Computed values

Calculations on SrInGeH in P3m1 with HSE06 yield an E_f of -0.43 eV per atom.

Calculations on In2B5N6P in R3m with HSE06 yield an E_f of -0.02 eV per atom.

Calculations on SrAgPd₂Ga in I-4m2 with r²SCAN+rVV10 yield an E_f of -0.45 eV per atom.

Calculations on MoW₂N₆ in C222 with r2SCAN yield an E_f of -0.23 eV per atom.

With OFR2, we obtain for Sc₄Sb₃Se in Cmmm an E_f of -1.22 eV per atom.

Calculations on Ta₃W₅ in Im-3m with HSE06 (remark: doubtful: it includes the strain energy of another functional's geometry) yield an E_f of -0.11 eV per atom.

Calculations on BaSnTe₂ in R-3m with rSCAN (remark: doubtful: it includes the strain energy of another functional's geometry) yield an E_f of -1.11 eV per atom.

Calculations on K₃RbIn₂Sb₂ in Pm with MACE-MPA-0 (machine-learned potential) yield an E_f of -0.32 eV per atom.

With rev-vdW-DF2, we obtain for Mg₂Cd₂SeS₃ in P1 (remark: doubtful: it includes the strain energy of another functional's geometry) an E_f of -1.02 eV per atom.

With r²SCAN+D3(BJ), we obtain for KAcSeTe in R3m (remark: doubtful: it includes the strain energy of another functional's geometry) an E_f of -1.94 eV per atom.

With PET-MAD-S 1.6 (machine-learned potential), we obtain for Nb₃Cu in Cmmm an E_f of 0.06 eV per atom.

Calculations on LuAl₂N₃ in Imm2 with HSE06 yield an E_f of -1.41 eV per atom.

Calculations on cadmium selenide (CdSe) in P3₂21 with r2SCAN (remark: doubtful: it includes the strain energy of another functional's geometry) yield an E_f of -0.66 eV per atom. In experiments on CdSe (P63mc), the formation enthalpy is -144 kJ/mol (at 298 K, from vapour pressures and emf measurements).

With r²SCAN+rVV10, we obtain for CoAl₂ in P-62m an E_f of -0.34 eV per atom.

With MACE-MPA-0 (machine-learned potential), we obtain for Ta₃Mo₄ in R3m an E_f of -0.14 eV per atom.

With r2SCAN, we obtain for ZrSi₄C₅ in P3m1 an E_f of -0.20 eV per atom.

With PBEsol, we obtain for KIrO₂ in P6₃/mmc (remark: doubtful: two programs disagree under PBEsol) an E_f of -0.99 eV per atom.

Calculations on CaMn₂As₂ in P-3m1 with LDA (remark: not the ground state) yield an E_f of -0.46 eV per atom.

Calculations on C40 TaSi2 in P6422 with LDA yield an E_f of -0.56 eV per atom. As measured, it has a formation enthalpy of -27.9 kcal/mol (298 K).

With PBEsol, we obtain for MgInZr₈Ag₂ in I4/mmm (remark: doubtful: it relaxed to a cell whose proportions differ from the given one's by over 8%) an E_f of -0.14 eV per atom.

With MACE-MPA-0 (machine-learned potential), we obtain for Lu₂Sc₄TaO₁₂ in P1 an E_f of -3.54 eV per atom.

Calculations on NbAuAl in I4mm with OFR2 yield an E_f of -0.32 eV per atom.

Calculations on CsRbPb2F6 in Pm with HSE06 yield an E_f of -2.53 eV per atom.

Calculations on Zn₇S₂Se₃Te₂ in R3m with PET-OMAD-S (machine-learned potential) yield an E_f of -0.60 eV per atom.